* In₂Al₄N₃P₃ [P3m1], point defect V_N⁰ (site 2 of 3), 48-atom cell: r2SCAN (remark: doubtful: the moment doesn't fit the electron count, so bands are partly filled on this k-mesh) total magnetic moment per cell 0.778 μ_B, maximum atom-resolved spin moment 0.036 μ_B
* Nb2Se3 [P3m1], sheet, 1 layer: LDA (remark: doubtful: it includes the strain energy of another functional's geometry) E_f -0.83 eV per atom
* CaSb₃ [C2/m], point defect V_Ca⁰, 32-atom cell, Sb-rich: LDA (remark: doubtful: it includes the strain energy of another functional's geometry) energy of formation 1.38 eV
* Au₂Al [Fm3̄m]: LDA density of states N(E) averaged over approximately E_F ± 0.2 eV 0.336 states/eV per atom, Fermi velocity averaged over the Fermi surface 12.96 10⁵ m/s
* Ti₂ZrMoC₄ [R3m]: PET-OMAD-S (machine-learned potential) lowest ω_opt(Γ) (< 0 if imaginary) 128.5 1/cm
* Pb2CdSe3 [P-3m1], (10-10) surface, 14.6 Å film: mBEEF electron affinity 3.92 eV
* Fe₄RhNi₃ [Pmma], point defect Ir_Rh, 1 in 4: r2SCAN ΔE_sub 0.04 eV
* Ca2Mg3Ir [P63/mmc], Na substituting for Ca, 1 in 12: SG4 ΔE_sub 0.70 eV
* Na₂UF₆ [P3̄]: PBEsol (remark: doubtful) maximum atom-resolved spin moment 1.650 μ_B
* RuIr₈(110) surface [I4/mmm], 11.5 Å film: HSE06 work function Φ 5.67 eV
* RaS₂(010) surface [C2/c], 7.2 Å film: HSE06 (remark: doubtful: it includes the strain energy of another functional's geometry) specific surface energy 0.60 J/m2
* Hf₃TiSe₄Te₄ [P3m1], point defect Bi_Se (site 3 of 4), 1 in 12: OFR2 density of states N(E) averaged over approximately E_F ± 0.4 eV 0.367 states/eV per atom
* Rh3Co7 [Amm2]: PBEsol longitudinal wave speed c_L in a polycrystal 6.160 km/s, isotropic aggregate V_S 3.359 km/s, elastic Debye temperature θ_D 493.7 K
* Nb2CSe2 [P-3m1]: LDA (VWN) density of states N(E) averaged over approximately E_F ± 0.2 eV 0.209 states/eV per atom
* FrRbK2Cl4 [P2/m]: HSE06 E_f -2.02 eV per atom
* Ga₂SeTe₂ [Cc], point defect P_Se, 1 in 6: LDA total magnetic moment per cell 0.999 μ_B, maximum atom-resolved spin moment 0.743 μ_B
* lapieite (CuNiSbS₃), (010) slab, 7.4 Å film: HSE06 electron affinity 4.66 eV
* Ca₂IrO₄ [Cmmm]: SevenNet-0 (machine-learned potential) volume 14.7 A^3/atom [observed: Ca2IrO4 (P-62m): volume 11.70 Å³/atom (diffraction)]
* TiVGe [Pnma]: PET-MAD-S 1.6 (machine-learned potential) E_f -0.63 eV per atom
* FePdNi(100) surface [I4mm], 6.5 Å film: PBEsol specific surface energy 2.35 J/m2
* GaAl₄N₅(100) surface [I4̄], 3.5 Å film: PBEsol theoretical VBM–CBM gap 0.59 eV
* Sr2BiSbO2S3 [Cm]: BLYP CBM effective mass 0.39 m_0
* OsTlOCl₄ [C2/m]: r²SCAN+rVV10 mean interlayer distance 5.603 Å
* KBaCoH6 [F-43m]: PBEsol length of lattice vector a 7.734 Å